Simulation summary

- inverse spinel magnesium ferrite (Imma, No. 74), on the r2SCAN+D3 structure: DFT-HSE06 (remark: D3 may have made this false; on the structure from r²SCAN+D3) optical dielectric constant 4.69
- rock-salt sodium chloride: B3LYP optical dielectric constant 2.35; vs measured: electronic permittivity = 2.25 (cubic)
- zabuyelite (Li2CO3) (C2/c): B3LYP optical dielectric constant 2.26
- C (Fd-3m): DFT-PBEsol optical dielectric constant 5.87; vs measured: electronic permittivity = 5.7
- cubic potassium zinc fluoride: revPBE optical dielectric constant 2.33; vs measured: electronic permittivity = 2.34 (cubic perovskite)
- spinel manganese ferrite, on the r2SCAN+U structure: r2SCAN+U with independent particles and HSE06's gap optical dielectric constant 5.35
- BaTi4O9 (barium tetratitanate) (Pmmn, No. 59): r2SCAN+D3 optical dielectric constant 5.22
- CTGS (CTGS): DFT (LDA) optical dielectric constant 3.56
- fluorite cadmium fluoride (Fm-3m, No. 225): HSEsol optical dielectric constant 2.56; vs measured: electronic permittivity = 2.4
- spinel cadmium chromium sulfide (Fd-3m, No. 227): HSEsol optical dielectric constant 7.53; vs measured: electronic permittivity = 7.84 (spinel, 300 K)
- zinc-blende gallium phosphide: DFT (LDA) optical dielectric constant 10.6; vs measured: electronic permittivity = 9.11
- BaHo2CuO5 (Pnma, No. 62), on the r2SCAN structure: PBEsol+U (remark: on the structure from r²SCAN) optical dielectric constant 5.19
- BaNd2ZnO5 (I4/mcm), on the r2SCAN+rVV10 structure: DFT-r2SCAN optical dielectric constant 4.45
- cubic double perovskite strontium aluminum niobate: RPBE optical dielectric constant 4.56
- nickel orthoborate kotoite, on the r2SCAN+U structure: r2SCAN+U with independent particles and G0W0's gap optical dielectric constant 3.48
- beta-gallium oxide: r2SCANh optical dielectric constant 3.60; vs measured: electronic permittivity = 3.57 (β)